According to r2SCAN, K4ReO4 (C2/m) has a cell volume per atom of 19.5 A^3/atom.

At the r2SCAN level, Sc4MnZn3 (P4/mmm) shows a cell volume per atom of 18.7 A^3/atom.

According to r2SCAN, LaCuInGa2 (Imm2) has a cell volume per atom of 20.6 A^3/atom.

At the r2SCAN+U+rVV10 level, NaMnBr3 (R-3) shows a cell volume per atom of 27.1 A^3/atom.

According to r2SCAN, ScNi4Ga8 (I4/mmm) has a cell volume per atom of 13.8 A^3/atom.

At the r2SCAN+rVV10 level, CdPdBr5 (C2/c) shows a cell volume per atom of 27.9 A^3/atom.

At the r2SCAN+U level, RbBe2UCl8 (R-3) shows a cell volume per atom of 26.3 A^3/atom.

According to r2SCAN, La4C5 (Pbam) has a cell volume per atom of 19.8 A^3/atom.

According to r2SCAN, Pr2PuN4 (Pbam) has a cell volume per atom of 15.6 A^3/atom.

At the r2SCAN level, Mg5Pd (Cmmm) shows a cell volume per atom of 19.4 A^3/atom.

According to r2SCAN, Ag2Br2F (Pnma) has a cell volume per atom of 22.4 A^3/atom.

According to r2SCAN, NiGeSe (P21/c) has a cell volume per atom of 16.7 A^3/atom.

According to r2SCAN, AgCrPuO6 (P-31c) has a cell volume per atom of 12.5 A^3/atom.

At the r2SCAN level, Nb2V3Mo2 (R-3m) shows a cell volume per atom of 15.4 A^3/atom.

According to r2SCAN+rVV10, TlAg2TcCl8 (P-1) has a cell volume per atom of 24.1 A^3/atom.

According to r2SCAN, Sr2MgAu4Al3 (P-4m2) has a cell volume per atom of 21.9 A^3/atom.

At the r2SCAN level, Co4Ga (P-1) shows a cell volume per atom of 11.4 A^3/atom.

According to r2SCAN, USiAsO (Pmmn) has a cell volume per atom of 18.3 A^3/atom.

According to r2SCAN+rVV10, CaLaAsS (R3m) has a cell volume per atom of 26.6 A^3/atom.

According to r2SCAN, Ca2MgSn5 (Pbam) has a cell volume per atom of 26.0 A^3/atom.

At the r2SCAN+rVV10 level, C8H6O5Zn (Pca2_1) shows a cell volume per atom of 10.3 A^3/atom.

At the r2SCAN level, Sc3IrO (Pm-3m) shows a cell volume per atom of 15.8 A^3/atom.

At the r2SCAN+U level, Ti2O3 (Immm) shows a cell volume per atom of 11.3 A^3/atom. When Ti2O3 (R-3c) is measured, the volume is 10.44 Å³/atom (diffraction).

At the r2SCAN level, Ni2Ru2Ir (P21/m) shows a cell volume per atom of 12.5 A^3/atom.